First-principles data

Compound, Space group, Case, Method, Result, observed
PdNi2InSb, P3m1, -, DFT-r2SCAN, mean density of states in a window of roughly ±0.2 eV centred on EF 0.519 states/eV per atom; GH 49.41 GPa; Young's modulus (Voigt–Reuss–Hill average) 132.1 GPa; C11 209.5 GPa; C12 133.0 GPa; C13 77.21 GPa, -
Ca2AlO4, I4/mmm, -, r2SCAN+D4, theoretical band gap Eg 0.00 eV, -
Pb2Sc2O5, Pbam, at 6 GPa, DFT-HSE06, theoretical band gap Eg 2.58 eV, -
Ba2Au3Pb4As, P-4m2, -, DFT-r2SCAN, bulk modulus B 51 GPa, -
TiSe, P-6m2, -, DFT-r2SCAN, formation enthalpy -1.29 eV atom⁻¹, "TiSe (phase not stated): formation enthalpy = -1.15 eV/atom (298.15 K, provisional value, uncertainty 42 kJ/mol, phase homogeneity range uncertain, calorimetry)"
YP, Cmcm, -, SevenNet-l3i5 (machine-learned potential), average volume per atom 22.1 Å³/atom, YP (Fm-3m): volume = 22.57 Å³/atom (diffraction)
ZrTa3C4, Pm-3m, -, TM, average volume per atom 11.4 Å³/atom, -
Lu2S3, R-3m, -, rev-vdW-DF2, average volume per atom 24.8 Å³/atom, -
AgNSiO, Cmcm, -, DFT (LDA), average volume per atom 15.4 Å³/atom, -
ZrTiSi, P-62m, -, DFT-HSE06, lowest zone-center optical phonon frequency (negative if imaginary) 167.6 cm-1, -
ReCo2Ge, Fm-3m, -, DFT-r2SCAN, formation enthalpy 0.22 eV atom⁻¹, -
Ba2Lu2O5, Ima2, "(100) biaxial strain, ε = +0.75%", DFT-HSE06, theoretical band gap Eg 3.85 eV, -